Simulation summary

Ta8Al (I4/mmm), biaxial ε∥ = -1%, (001) plane by DFT-PBEsol -> volume 17.4 Å³/atom
TiW2MoS2Se6 (Pmm2) by rVV10 -> volume 20.9 Å³/atom
YSeH (P63/mmc) by WC -> volume 16.3 Å³/atom
lithium iodate (P63), biaxial ε∥ = +1.6%, (0001) plane by PET-OMAD-S+D3(BJ) (machine-learned potential) -> volume 12.3 Å³/atom [observed: unstrained LiIO3 (P63): volume 13.44 Å³/atom (diffraction)]
Y2PdZnO6 (R-3) by DFT-HSE06 -> volume 11.7 Å³/atom
BNbO4 (F-43m) by SevenNet-0 (machine-learned potential) -> volume 18.7 Å³/atom [observed: BNbO4 (I41/amd): volume 8.81 Å³/atom (diffraction)]
Ca2Al3 (Fdd2) by vdW-DF3-opt2 -> volume 24.1 Å³/atom
Ti2Sn (P63/mmc) by rMS-RPBEl -> volume 18.3 Å³/atom [observed: volume 17.81 Å³/atom (diffraction)]
Cs3Au2Br (Immm) by MACE-MPA-0+D3(BJ) (machine-learned potential) -> volume 45.7 Å³/atom
Y3AlSb4 (R3m) by WC -> volume 37.2 Å³/atom
BaVF6 (R-3m) by r²SCAN+rVV10 -> volume 13.8 Å³/atom
alpha-cristobalite germania, biaxial ε∥ = -0.5%, (100) plane by MACE-MPA-0 (machine-learned potential) -> volume 16.0 Å³/atom [observed: unstrained GeO2 (P42/mnm): volume 9.21 Å³/atom (diffraction)]
NiCuAg3 (Cm) by DFT-HSE06 -> volume 15.1 Å³/atom
cesium tetrabromopalladate(II) (I4/mmm) by PET-OMAD-S (machine-learned potential) -> volume 40.9 Å³/atom
PdPtIn2 (Immm) by PET-OMat-S (machine-learned potential) -> volume 18.2 Å³/atom
TlGa2AlAs4 (I-42m) by WC -> volume 24.5 Å³/atom
VCoSi (F-43m), biaxial ε∥ = +1.6%, (001) plane by DFT-r2SCAN -> volume 13.2 Å³/atom [observed: unstrained VCoSi (Pnma): volume 12.23 Å³/atom (293 K, diffraction)]
CrRh2 (Immm) by DFT-r2SCAN (remark: not the ground state; doubtful: a missing or small moment may come from starting with too little spin, or none) -> volume 13.0 Å³/atom
YHfGe (P4/nmm) by vdW-DF-cx -> volume 22.2 Å³/atom
CuAl2AsSe2 (I-4m2) by DFT-HSE06 -> volume 22.3 Å³/atom
rutile-type ruthenium(IV) oxide, biaxial ε∥ = +1.5%, (110) plane by GFN1-xTB (tight binding) -> volume 10.8 Å³/atom [observed: unstrained RuO2 (P42/mnm): volume 10.45 Å³/atom (diffraction)]
titanium nitride iodide (P4/nmm) by LDA+U -> volume 18.5 Å³/atom [observed: TiNI (Pmmn): volume 20.68 Å³/atom (diffraction)]
ZrSnSSe3 (P3m1), pressure: 2 GPa by vdW-DF -> volume 26.0 Å³/atom
Ca2PdCuP2 (P-6m2) by MS1 -> volume 19.5 Å³/atom
TiMo2AlC2 (P63/mmc) by vdW-DF3-opt1 -> volume 12.0 Å³/atom
Lu2BiPO6 (R3m) by MACE-MPA-0+D3(BJ) (machine-learned potential) -> volume 16.5 Å³/atom
CsSrInCl6 (P312) by DFT-PBEsol -> volume 36.1 Å³/atom
InGa3BAs5 (R3m) by GFN1-xTB (tight binding) -> volume 22.0 Å³/atom
TaAu2 (P21/m) by PET-OMat-S (machine-learned potential) -> volume 17.7 Å³/atom
RuCu2Al3 (P4/mmm) by AM05 -> volume 13.0 Å³/atom
In4P2AsSb (P3m1) by GFN1-xTB (tight binding) -> volume 28.7 Å³/atom
TaNi2Cu (I4/mmm) by DFT (LDA) -> volume 11.9 Å³/atom